Computed values

r2SCAN-L run on Fe-Pd-Au compound Fe2Pd6Au (Fmmm), FM ordering finished: magnetic moment = 0.9 μ_B/atom
DFT-r2SCAN run on MgNi5 (Cmmm) finished: magnetic moment = 0.5 μ_B/atom
DFT (LDA) run on SrCaZrVO6 (F-43m) finished: D(E) averaged from about 0.2 eV below to about 0.2 eV above E_F = 0.358 states/eV per atom, degree of spin polarisation around E_F = 51.66 %, largest local magnetic moment (spin contribution) = 0.695 Bohr magnetons
MACE-MPA-0 (machine-learned potential) run on Mg4Ta2O9 (P3c1) finished: atomic volume = 11 Å3/atom; vs experimental value: Mg4Ta2O9 (P-3c1): volume = 10.82 Å³/atom (diffraction)
PBEsol+DMFT run on Ca2RuBiO6 (calcium ruthenium bismuth oxide) (Fm-3m) finished: calculated band-gap energy = 0.3 eV
TM run on SrMg3PbN4 (strontium magnesium lead nitride) (Cm), under uniaxial strain of -3% in the [001] direction finished: calculated E_g^dir = 0.513 eV
PET-OMat-S (machine-learned potential) run on CrTa2CN2 (I4/mmm) finished: atomic volume = 11 Å3/atom
DFT-r2SCAN run on Pd-Al compound Pd2Al (C2/m) finished: average distance from the Al site to its 12 nearest neighbors = 2.761 Å
HSE06+BSE run on tetragonal zirconium(IV) oxide finished: BSE refractive index at 589 nm = 2.353; vs experimental value: ZrO2 (tetragonal, P42/nmc): refractive index = 2.05 (film, visible region, approximate)
AM05 run on Ag-Au compound Ag2Au (P-3m1) finished: calculated band-gap energy = 0.0 eV
SCAN run on Fe-Ru-Cu compound Fe2Ru9Cu (P4/mmm) (remark: doubtful) finished: D(E) averaged from about 0.4 eV below to about 0.4 eV above E_F = 1.040 states/eV per atom, degree of spin polarisation around E_F = 3.65 %, largest local magnetic moment (spin contribution) = 2.700 Bohr magnetons
HSE06+D3 run on stannic selenide (R-3m), ε = +3% along [11-20], all other strain components zero finished: calculated band-gap energy = 1.1 eV; vs experimental value: unstrained SnSe2 (1T layered hexagonal (trigonal), P-3m1): band gap = 1.0 eV (optical absorption)